Q: What does r2SCAN+rVV10 give for silicon?
A: The shear modulus is 68 GPa and the Young's modulus is 166 GPa.
In experiments on it, the shear modulus is 66.5 GPa and the Young's modulus is 169 GPa (along cantilever length).

Task: estimate the DFT (r2SCAN) result for Mo2GaC MAX phase in P63/mmc.
Answer: energy of formation -0.13 eV per atom